Task: estimate the DFT (PBE) result for SbAgF4 (R-3m).
Answer: electron band mass 0.76 m₀

Q: What does DFT (PBEsol) give for GeSi2N4 (P21/m, #11) (biaxially strained by -3% in the (001) plane, cell otherwise fixed)?
A: The calculated energy band gap is 3.96 eV.

Q: What does DFT (PBEsol) give for tetragonal HfO2?
A: The V/N is 10.9 Å^3/atom.
When HfO2 (P21/c) is measured, the volume is 11.53 Å³/atom (diffraction).

Task: estimate the DFT (PBE) result for a sheet of VOBr (+2% uniaxial strain along a shortest lattice vector).
Answer: electronic DOS in a window of about ±0.2 eV centered on the Fermi energy 0.766 states/eV per atom, degree of spin polarisation around E_F 100 %, maximum spin magnetic moment on a single atom 1.895 Bohr magnetons, E_strained − E_unstrained 2.213 meV per atom and 2D uniaxial stress σ (positive in tension) 1.835 N/m

Task: estimate the DFT (PBEsol) result for Zn5S4Se (I-4m2, #119).
Answer: enthalpy of formation -0.79 eV atom⁻¹

Q: What does DFT (PBEsol) give for NbTaC2 (P-6, #174)?
A: The V/N is 11.9 Å^3/atom.

Task: estimate the rev-vdW-DF2 result for SnGeSe2 (Pmc21, #26).
Answer: directionally averaged hole effective mass (harmonic mean) 0.348 m₀

Q: What does TPSS give for ZrHf3N2 (Amm2, #38) (at a pressure of 20 GPa)?
A: The electronic DOS in a window of about ±0.2 eV centered on the Fermi energy is 0.415 states/eV per atom.

Q: What does MACE-MPA-0 (machine-learned potential) give for KSbO2 (R-3m)?
A: The compression modulus is 71 GPa.

Q: What does DFT (PBE) give for a sheet of MgBeCl4?
A: The ionization energy is 7.96 eV.

Q: What does PET-OMat-S (machine-learned potential) give for CdZnTe2 (P-4m2, #115) (+1.2% (001) biaxial strain)?
A: The E_strained − E_unstrained is 1.272 meV per atom and the average in-plane stress (tensile positive) is 0.514 GPa.

Task: estimate the vdW-DF-cx result for InTe (P63/mmc, #194).
Answer: V/N 36.0 Å^3/atom
When InTe (Fm-3m) is measured, the volume is 29.22 Å³/atom (diffraction).